First-principles data

According to PBEsol, a two-dimensional crystal of WMoTe4 has a work function of 4.47 eV. According to PW91, SiGe in R-3m, No. 166 has a volume of 22.1 Å³/atom. According to PET-OMat-S (machine-learned potential), Ti2TaCo3 in Cm, No. 8 has a shear modulus (Hill average) of 42.82 GPa, a Young's modulus (Hill average) of 118.3 GPa, a Poisson's ratio (Hill average) of 0.382, a longitudinal speed of sound in a polycrystal of 4.940 km/s, a transverse speed of sound in a polycrystal of 2.160 km/s and an elastic Debye temperature of 303.6 K. At the WC level, tetragonal WSi2 in I4/mmm (-1.2% biaxial strain in the (001) plane) shows a volume of 13.2 Å³/atom. Experiment gives unstrained WSi2 (I4/mmm) a volume of 13.48 Å³/atom (diffraction). According to LDA, Zr3TiN4 in Pmmm, No. 47 (+1.6% (010) biaxial strain) has a density of states within about 0.2 eV of the Fermi level of 0.379 states/eV per atom. According to PBE+D3(BJ), Sb2Te3 in R-3m, No. 166 has a lattice constant a of 4.275 Å, a lattice constant c of 29.79 Å, a density of 6.616 g/cm³ and a mean distance to the nearest neighbour of 3.035 Å. Measurements on Sb2Te3 (R-3m) find a = 4.265, c = 30.444 Å (powder X-ray diffraction) and a density of 6.505 g/cm³ (trigonal). At the SevenNet-0 (machine-learned potential) level, PbAl2SnO6 in R32 shows a volume of 10.9 Å³/atom. According to EAM (force field), Fe2Co3Ni3 in Pmmm, No. 47 has a volume of 11.2 Å³/atom. According to PBE+U, K3LiMn2F8 in P-3m1, No. 164 has a magnetic moment of 0.71 μB/atom. At the PBEsol level, K2Hg2PSb in P-6m2, No. 187 shows a formation energy of -0.29 eV/atom. According to PBE, La2YLuO6 in Pm, No. 6 (-3.6% strain applied along the [010] axis) has a volume of 15.0 Å³/atom. According to PET-OMat-S (machine-learned potential), RhCu3 in Cmme, No. 67 has a formation energy of 0.11 eV/atom.